DFT results

Calculations on AlGaCuSr (No. 160) with r2SCAN yield a λ$_{dip}$ (reflectance) of 560 nm and a dip reflectivity R$_{dip}$ of 41 %. Calculations on Y3RhPt2Ga2Sn (Amm2) with r2SCAN yield a ρλ along the worst axis of 24.2 ×10⁻¹⁶ Ω m². With r²SCAN shifted to the HSE06 gap with spin–orbit coupling, we obtain for PbCaSrCl$_{6}$ (No. 102) a n$_{o}$(589 nm) of 1.80 and a refractive index along the c axis at 589 nm of 1.84. With r2SCAN, we obtain for TaVCo2Sn2 (Pm) a shortest Co–Sn bond length of 2.47 Å, a shortest V–Co bond length of 2.49 Å and a shortest Ta–Co bond length of 2.54 Å. Calculations on Ir$_{2}$TiZrSr (No. 119) with r2SCAN yield a cell volume per atom of 21.7 Å³ per atom. With r2SCAN, we obtain for InCo$_{2}$Y$_{4}$Ge$_{4}$ (No. 12) a bulk elastic modulus of 92 GPa. Calculations on Al$_{2}$Pd$_{4}$La$_{3}$ (No. 12) with r2SCAN yield a ρλ along the worst axis of 27.1 ×10⁻¹⁶ Ω m². Calculations on θ-TaN (P-6m2) with r2SCAN yield a cell volume per atom of 10.8 Å³ per atom. Experiment gives it a volume of 10.78 Å³/atom (diffraction). Calculations on Pt$_{3}$MgSr$_{3}$ (No. 63) with r2SCAN yield a Mg-site V$_{zz}$ of 3.02 ×10²¹ V/m², an EFG asymmetry parameter η at the Mg site of 0.80, a magnitude of the Mg quadrupole coupling constant of 14.5 MHz and a highest ν$_{NQR}$(Mg) of 3.97 MHz. With r²SCAN shifted to the HSE06 gap, we obtain for CrCoTlSe$_{3}$ (No. 11) a refractive index n (λ → ∞) of 3.21, a high-frequency relative permittivity of 10.3, a n(589 nm) of 3.61, a Δn(λ → ∞) of 0.298, a birefringence (λ = 589 nm) of 0.519 and a threshold energy for direct absorption of 1 per micrometer of 1.19 eV. Calculations on RbAgPdF5 (Imma) with r2SCAN yield a volume magnetization μ$_{0M}$ of 0.086 T and a spin polarization ratio at the Fermi level of -99 %. With r²SCAN+rVV10, we obtain for ThPbNa$_{2}$Se$_{4}$ (No. 10) a hole effective mass at 5 degrees from the direction perpendicular to the ab plane of 0.43 m_e, a m*$_{h}$,b of 1.6 m_e and a hole effective mass at 5° from the a axis of 2.7 m_e. Calculations on CeLaO$_{2}$Te (No. 107) with r2SCAN yield an electron effective mass for density of states calculations of 1.2 m_e, an effective conduction band density of states (300 K) of 3.2e+19 cm⁻³, a gap to the next-higher conduction band in the same spin channel of 0.20 eV, an exchange splitting between the conduction band minima of the two spin channels of 0.51 eV, an effective mass of holes of 33 m_e and a hole DOS mass m$_{dh}$ of 16 m_e. With r²SCAN+rVV10 shifted to the HSE06 gap, we obtain for tetragonal C4H6AgN3 (I-42d, no. 122) a refractive index n (λ → ∞) of 1.76, a high-frequency relative permittivity of 3.10, a n(589 nm) of 1.79, a Δn(λ → ∞) of 0.045, a birefringence (λ = 589 nm) of 0.050 and a constringence of 33. With r²SCAN+U, we obtain for PuZnCsCl$_{6}$ (No. 149) a 5p orbital population per Cs atom (occupied states) of 6.0, a mean energy of the filled cesium 5p states measured from the valence band edge of -7.51 eV, a 3d orbital population per Zn atom (occupied states) of 10, a mean energy of the filled zinc 3d states measured from the valence band edge of -6.22 eV, a 6d orbital population per Pu atom (occupied states) of 1.7 and a 5f orbital population per Pu atom (occupied states) of 5.2. With r2SCAN, we obtain for Ba$_{2}$VO$_{7}$P (No. 8) a hole effective mass at 5 degrees from the direction perpendicular to the ab plane of 10 m_e and a m*$_{h}$,b of 12 m_e. With r2SCAN, we obtain for Rh5Ir4Pt (P4/mmm) a CIELAB lightness of 91, a redness (a*) of -1, a yellowness (b*) of 2 and a C* value in CIELAB color space of 2. Calculations on Sr2PaVS6 (P21/c) with r2SCAN yield an electron effective mass m$_{e}$* at 8° from c of 4.0 m_e, a conduction-band effective mass 8° off the bc-plane normal of 5.3 m_e and an electron effective mass along [010] of 6.0 m_e. With r²SCAN+U, we obtain for CrCaSrF$_{7}$ (No. 62) an electron effective mass for density of states calculations of 18 m_e, an effective conduction band density of states (300 K) of 1.9e+21 cm⁻³, a gap to the next-higher conduction band in the same spin channel of 0.00 eV, an exchange splitting between the conduction band minima of the two spin channels of 0.86 eV, a hole DOS mass m$_{dh}$ of 25 m_e and an effective density of states at the valence band edge at room temperature of 3.1e+21 cm⁻³. With HSE06, we obtain for C$_{12}$H$_{6}$Cl$_{4}$ (No. 15) a calculated energy gap of 4.00 eV. With HSE06, we obtain for ThCaBr$_{6}$ (No. 12) a calculated energy gap of 4.81 eV. Calculations on AuPd$_{2}$BaP (No. 129) with r2SCAN yield an absorptive part of the interband relative permittivity at 0.5 eV of 36, an absorptive part of the interband relative permittivity at 0.75 eV of 28, an absorptive part of the interband relative permittivity at 1 eV of 20, an absorptive part of the interband relative permittivity at 1.25 eV of 16, an absorptive part of the interband relative permittivity at 1.5 eV of 15 and an absorptive part of the interband relative permittivity at 2 eV of 15. With HSE06, we obtain for U$_{2}$CoS$_{5}$ (No. 15) a calculated energy gap of 0.94 eV. Calculations on Ag$_{2}$BaO$_{3}$ (No. 59) with r2SCAN yield a R at λ = 450 nm of 34 %, a R at λ = 550 nm of 43 %, a R at λ = 633 nm of 42 % and a R at λ = 650 nm of 42 %. Calculations on RhCaB$_{4}$ (No. 65) with r2SCAN yield a formation energy from the elements of -0.47 eV per atom. Calculations on Ti$_{2}$PtTe$_{6}$ (No. 162) with r²SCAN+rVV10 yield a formation energy from the elements of -0.62 eV per atom. With r²SCAN+rVV10, we obtain for PtCo$_{3}$Te$_{8}$ (No. 12) an average Bader charge of Co of 0.11 e, an average Bader charge of Pt of -0.49 e and an average Bader charge of Te of 0.02 e. With r2SCAN, we obtain for BiCu$_{2}$La$_{5}$ (No. 140) a ρλ along the worst axis of 28.0 ×10⁻¹⁶ Ω m² and a spin polarization of the current of -9 %. Calculations on In$_{2}$MnCsBr$_{5}$ (No. 140) with r²SCAN+U+rVV10 yield an effective hole mass parallel to the ab plane of 0.64 m_e and a m*$_{h}$,∥c of 12 m_e. With r2SCAN, we obtain for AlZn$_{4}$Ag$_{3}$Ba$_{2}$ (No. 115) a 3p orbital population per Al atom (occupied states) of 3.2 and an occupied Al 3p band center relative to the Fermi level of -2.20 eV. With r2SCAN, we obtain for In2Sn4Bi (Cmmm) an abs. cross section per particle volume (small sphere in water, 400–700 nm) of 5.3 μm²/μm³ and an abs. cross section per particle volume (small sphere in water, 700–1350 nm) of 1.3 μm²/μm³. Calculations on orthorhombic tin monoselenide (No. 62) with HSE06 yield a calculated energy gap of 1.04 eV. In experiments on it, the band gap is 0.9 eV (orthorhombic GeS type).